Calculated properties

Q: What does DFT-PBEsol give for TiHf2N2 [#166] (remark: doubtful: the average over energy may be far from the value at the Fermi level itself, and can even change the other way)?
A: The average DOS within approximately ±0.2 eV of the Fermi level is 0.530 states/eV per atom.

Task: estimate the DFT-HSE06 result for Ta5Sc [#189].
Answer: average DOS within approximately ±0.2 eV of the Fermi level 0.727 states/eV per atom

Task: estimate the MS1 result for NbSiSb [#129].
Answer: average DOS within approximately ±0.2 eV of the Fermi level 0.158 states/eV per atom

Q: What does vdW-DF3-opt2 give for Ga2Ir2YMg [#164]?
A: The average DOS within approximately ±0.2 eV of the Fermi level is 0.364 states/eV per atom.

In the lab, CoFe0.5Al0.5 (Pm-3m) shows an ordered moment of 2.68 μB (film, 10 nm, for Fe, 300 K, XMCD sum rules).
Task: estimate the r2SCAN+rVV10 result for L21 AlFeCo2 (under biaxial strain of -3% in the (001) plane, other dimensions fixed).
Answer: average DOS within approximately ±0.2 eV of the Fermi level 0.197 states/eV per atom, ⟨v_F⟩ 7.840 10⁵ m/s, spin polarization near the Fermi level 82.34 %, largest single-site spin moment (m_max) 2.896 μB, strain energy 31.69 meV/atom and average in-plane stress (σ_xx + σ_yy)/2 (tensile > 0) -16.35 GPa

Task: estimate the DFT-HSE06 result for ordered Mg0.5Zn0.5Zr [#123].
Answer: average DOS within approximately ±0.2 eV of the Fermi level 0.625 states/eV per atom, Voigt–Reuss–Hill shear modulus 25.44 GPa, VRH Young's modulus 69.38 GPa, single-crystal elastic constant C11 144.5 GPa, single-crystal elastic constant C12 34.50 GPa and single-crystal elastic constant C13 79.85 GPa

Q: What does DFT-r2SCAN give for Y3ScO [Pm-3m]?
A: The average DOS within approximately ±0.2 eV of the Fermi level is 1.221 states/eV per atom, the direction-averaged Drude plasma frequency is 3.541 eV and the bulk resistivity × MFP, directional mean is 11.21 10⁻¹⁶ Ω m².

Q: What does HSE12s give for RuWMo4 [#123]?
A: The average DOS within approximately ±0.2 eV of the Fermi level is 0.716 states/eV per atom.

Q: What does DFT-r2SCAN give for SnRhIrTi [#119] (remark: doubtful: the average over energy may be far from the value at the Fermi level itself, and can even change the other way)?
A: The average DOS within approximately ±0.2 eV of the Fermi level is 0.321 states/eV per atom and the ⟨v_F⟩ is 2.672 10⁵ m/s.

Q: What does LAK give for Al2Ta [#63]?
A: The average DOS within approximately ±0.2 eV of the Fermi level is 0.285 states/eV per atom.

Task: estimate the r2SCAN+D3(BJ) result for Ti3Mg2 [R-3m] (-2.4% biaxial strain in the (0001) plane).
Answer: average DOS within approximately ±0.2 eV of the Fermi level 0.953 states/eV per atom, spin polarization near the Fermi level -2.75 %, largest single-site spin moment (m_max) 1.005 μB, strain energy 10.95 meV/atom and average in-plane stress (σ_xx + σ_yy)/2 (tensile > 0) -4.084 GPa

Q: What does DFT-HSE06 give for Sc4NSe3 [Cmmm]?
A: The average DOS within approximately ±0.2 eV of the Fermi level is 0.360 states/eV per atom.

Task: estimate the optB88-vdW result for ordered PtSi0.5Ge1.5 [#156] (with the lattice vectors of Sn2SiGe3) (remark: doubtful: a control may not isolate what it is meant to, or may not be quite as described).
Answer: average DOS within approximately ±0.2 eV of the Fermi level 0.384 states/eV per atom

Q: What does DFT-r2SCAN give for beta-AgMgSb (ε_biax = +2.25% in the (100) plane)?
A: The average DOS within approximately ±0.2 eV of the Fermi level is 0.116 states/eV per atom, the strain energy is 7.826 meV/atom and the average in-plane stress (σ_xx + σ_yy)/2 (tensile > 0) is 2.282 GPa.

Q: What does DFT (LDA) give for Mg3Zn2Sn [P4/mmm]?
A: The average DOS within approximately ±0.2 eV of the Fermi level is 0.375 states/eV per atom.

Task: estimate the DFT-PBEsol result for ordered ScAs0.75Sb0.25 [#65].
Answer: average DOS within approximately ±0.2 eV of the Fermi level 0.156 states/eV per atom, Voigt–Reuss–Hill shear modulus 50.95 GPa, VRH Young's modulus 127.8 GPa, Poisson's ratio from the Hill-averaged bulk and shear moduli 0.254, polycrystalline P-wave velocity 5.450 km/s and polycrystalline transverse sound velocity 3.129 km/s

Task: estimate the PBEsol+SOC result for RhLu2MgO6 [#148].
Answer: average DOS within approximately ±0.2 eV of the Fermi level 0.535 states/eV per atom, largest single-site spin moment (m_max) 0.399 μB and highest atom-resolved orbital moment m_L in absolute value 0.102 μB

Task: estimate the vdW-DF-C09 result for ordered BaMg0.5Cd1.5Ge2 [#21] (remark: doubtful).
Answer: average DOS within approximately ±0.2 eV of the Fermi level 0.329 states/eV per atom

Q: What does DFT-r2SCAN give for SnZnBa [#194]?
A: The average DOS within approximately ±0.2 eV of the Fermi level is 0.195 states/eV per atom, the direction-averaged Drude plasma frequency is 1.525 eV, the free-carrier plasma energy in the ab plane is 1.761 eV, the Drude plasma frequency for light polarized along c is 0.879 eV, the bulk resistivity × MFP, directional mean is 100.7 10⁻¹⁶ Ω m² and the in-plane ρ_0 × λ (⊥ c) is 80.97 10⁻¹⁶ Ω m².

Q: What does DFT-PBEsol give for HgPtTi [#129] (applied [100]–[001] shear of +3.6%)?
A: The average DOS within approximately ±0.2 eV of the Fermi level is 0.902 states/eV per atom, the strain energy is 3.216 meV/atom and the σ_shear is 1.672 GPa.

Q: What does v2-sregTM give for AuCo3Ca2 [#166]?
A: The average DOS within approximately ±0.2 eV of the Fermi level is 0.630 states/eV per atom, the spin polarization near the Fermi level is -49.70 % and the largest single-site spin moment (m_max) is 1.487 μB.

Q: What does rVV10 give for Sn4Cu2In [#166] (with the lattice vectors of AgCu2Sn4)?
A: The average DOS within approximately ±0.2 eV of the Fermi level is 0.354 states/eV per atom.

Q: What does rev-vdW-DF2 give for AlAgZr2 [#139] (with the lattice vectors of Zr2ZnAl)?
A: The average DOS within approximately ±0.2 eV of the Fermi level is 0.846 states/eV per atom and the ⟨v_F⟩ is 4.064 10⁵ m/s.

Task: estimate the HISS result for Zr2Se [#194].
Answer: average DOS within approximately ±0.2 eV of the Fermi level 0.388 states/eV per atom

Task: estimate the HISS result for Cu4CaAs2 [#166].
Answer: average DOS within approximately ±0.2 eV of the Fermi level 0.088 states/eV per atom

Task: estimate the DFT-PBEsol result for AgNb5 [#65] ([100] axis strained uniaxially by -3%).
Answer: average DOS within approximately ±0.2 eV of the Fermi level 0.982 states/eV per atom, strain energy 7.591 meV/atom and σ (uniaxial, tension positive) -4.773 GPa

Task: estimate the BLYP result for ordered W0.8Mo0.2 [#69] ([010] axis strained uniaxially by +2.4%).
Answer: average DOS within approximately ±0.2 eV of the Fermi level 0.536 states/eV per atom

Q: What does r2SCAN+rVV10 give for Bi2Te3-type In2Te3?
A: The average DOS within approximately ±0.2 eV of the Fermi level is 0.233 states/eV per atom.

Task: estimate the DFT-HSE06 result for PdCaN [#131].
Answer: average DOS within approximately ±0.2 eV of the Fermi level 0.357 states/eV per atom

Task: estimate the DFT-HSE06 result for AuAs [#164].
Answer: average DOS within approximately ±0.2 eV of the Fermi level 0.335 states/eV per atom

Q: What does DFT-r2SCAN give for ZnCr6Si [#123] (remark: doubtful)?
A: The average DOS within approximately ±0.2 eV of the Fermi level is 0.325 states/eV per atom, the spin polarization near the Fermi level is -83.51 % and the largest single-site spin moment (m_max) is 2.785 μB.

Q: What does optB86b-vdW give for Mn2P [#140] (applied [001]–[110] shear of +3.6%)?
A: The average DOS within approximately ±0.2 eV of the Fermi level is 1.217 states/eV per atom, the strain energy is 4.098 meV/atom and the σ_shear is 3.325 GPa.